Computed values

compound & symmetry & system & theory & remark & net magnetic moment [μB per atom] & measured \\
\hline
monoclinic potassium gadolinium palladium oxide KGdPdO₃ & C2/m & (100) facet, 6.3-Å-thick slab & DFT (r2SCAN) & - & 1.17 & - \\
tetragonal Ba₂Fe₂OSe₂F₂ & I4/mmm & - & DFT (r2SCAN) & - & 0.89 & - \\
MnFeNiGa & F-43m & - & hybrid DFT (HSE06) & - & 1.56 & saturation moment per atom = 0.8625 μB (5 K, SQUID magnetometry) \\
tetragonal manganese silver indium sulfide MnAgIn₂S₄ & I4̄2m & - & DFT-PBEsol & - & 0.52 & - \\
CuMnBiSe3 & P21/m & (010) surface, 7.9 Å film & r²SCAN+rVV10 & not the ground state & 0.83 & - \\
trigonal magnesium nickel oxide Mg₂NiO₃ & P3̄m1 & - & MS-PBEl & - & 0.33 & - \\
hexagonal manganese zinc gallium carbide Mn₄ZnGaC₂ & P6̄m2 & - & DFT (r2SCAN) & - & 1.21 & - \\
trigonal potassium iron molybdenum oxide KFeMo₂O₈ & P3̄m1 & (101̄0) facet, 4.9-Å-thick slab & DFT (r2SCAN) & - & 0.42 & - \\
trigonal KGeVCl₆ & P312 & - & hybrid DFT (HSE06) & - & 0.22 & - \\
hexagonal intermetallic CoNiCu₂ & P6̄m2 & - & DFT-PBEsol & - & 0.43 & - \\
Sr2MnO3F & P4/nmm & (100) surface, 5.7 Å film & hybrid DFT (HSE06) & not the ground state & 0.57 & - \\
monoclinic manganese titanium sulfide Mn₂TiS₄ & C2/m & (010) facet, 6.6-Å-thick slab & DFT (r2SCAN) & - & 1.43 & - \\
monoclinic intermetallic Fe₃Pt₄Ni₂ & C2/m & - & DFT-PBEsol & - & 1.24 & - \\
monoclinic manganese zinc fluoride MnZnF₄ & P2₁/c & - & DFT (r2SCAN) & not the ground state & 0.83 & - \\
monoclinic intermetallic RhNi₅Cu₆ & P2/m & (001) facet, 18.4-Å-thick slab & hybrid DFT (HSE06) & doubtful: the cells may be in different spin or electronic states, so their differences needn't come from the stated change & 0.37 & - \\
tetragonal intermetallic RuNi₄Pd & P4/mmm & - & DFT-PBEsol & doubtful & 0.20 & - \\
trigonal intermetallic NiCu₅ & P3̄m1 & - & hybrid DFT (HSE06) & - & 0.16 & - \\
monoclinic sodium chromium fluoride Na₂CrF₄ & P2₁/c & (010) facet, 4.7-Å-thick slab & DFT (r2SCAN) & - & 0.57 & - \\
tetragonal yttrium scandium chromium oxide YScCr₂O₈ & I4̄m2 & (100) facet, 10.4-Å-thick slab & DFT-PBEsol & - & 0.17 & - \\
tetragonal vanadium thallium fluoride VTl₂F₄ & I4/mmm & - & DFT-PBEsol & - & 0.40 & - \\
tetragonal cerium titanium germanide CeTiGe & P4/nmm & - & PBEsol+SOC & - & 0.07 & - \\
tetrataenite (FeNi) & - & - & DFT-PBEsol & - & 1.58 & Fe0.5Ni0.5 (alloy, Fm-3m): saturation moment per atom = 1.56 μB (single crystal, 300 K, disordered, volume magnetization) \\
orthorhombic niobium iron germanide NbFeGe & Pnma & (010) facet, 9.5-Å-thick slab & DFT (r2SCAN) & - & 0.77 & - \\
Ru3Co3Cu2 & Pmm2 & - & DFT-PBEsol & - & 0.57 & - \\